Simulation summary

- ZnTe (space group F-43m), -1.5% biaxial strain in the (110) plane: RPBE calculated smallest direct gap 1.502 eV; vs experiment: unstrained ZnTe (F-43m): band gap 2.3 eV (300 K)
- BrCl<sub>2</sub>Cs<sub>3</sub> (space group P-3m1): DFT-LDA formation energy referenced to the Pm-3m phases of CsCl and CsBr 7.194 meV per atom
- L12 Pt3Pb (space group Pm-3m): PET-OMAD-S (machine-learned potential) incompressibility 186 GPa
- Al<sub>2</sub>Ta<sub>3</sub>Ti<sub>3</sub> (space group R32): EAM (force field) elastic stiffness c44 56.14 GPa, Voigt-Reuss-Hill Poisson ratio ν<sub>VRH</sub> 0.392, longitudinal acoustic velocity (polycrystalline average) 4.396 km s⁻¹, transverse wave speed c<sub>T</sub> in a polycrystalline solid 1.855 km s⁻¹, Θ<sub>D</sub> (elastic) 236.4 K
- rhombohedral YOF (space group R-3m): r2SCAN meta-GGA length of lattice vector a 3.797 Å, cell parameter along the c axis 18.90 Å, D<sub>calc</sub> 5.230 g/cm³, mean nearest-neighbor separation 2.314 Å; vs experiment: a = 3.797, c = 18.89 Å (powder, X-ray diffraction), density 5.23 g/cm³ (rhombohedral, powder, X-ray density, X-ray diffraction)
- magnesium orthosilicate (space group Fd-3m): DFT (PBEsol) wavenumber of the lowest-lying optical phonon at the Brillouin zone centre (negative if imaginary) 201.9 1/cm, κ<sub>l</sub>,avg (300 K) 31.19 W/m·K, κ<sub>l</sub>,avg (300 K, no isotope scattering) 32.11 W/m·K; vs experiment: Mg2SiO4 (forsterite, Pnma): thermal conductivity 5.03 W/(m K) (293 K)
- rock-salt strontium sulfide: DFT (PBE) V/N 28.2 Å³ per atom; vs experiment: volume 27.14 Å³/atom (diffraction)
- MoNW (space group I-4m2): DFT (PBEsol) (ρλ)_c 10.35 10⁻¹⁶ Ω m²